Er2CoGa8 (P4/mmm): calculated and measured properties

### Lattice constant c
| source | value | notes |
|---|---|---|
| PBE | 11.07 Å | calculated |
| measured | 10.96 Å | Ho2CoGa8 type |
| measured | 10.964 Å | powder X-ray diffraction |
| measured | 10.944 Å | tetragonal Ho2CoGa8-type, 0.3 K, neutron powder diffraction |

### Lattice constant a
| source | value | notes |
|---|---|---|
| PBE | 4.222 Å | calculated |
| measured | 4.21 Å | powder X-ray diffraction |
| measured | 4.202 Å | tetragonal Ho2CoGa8-type, 0.3 K, neutron powder diffraction |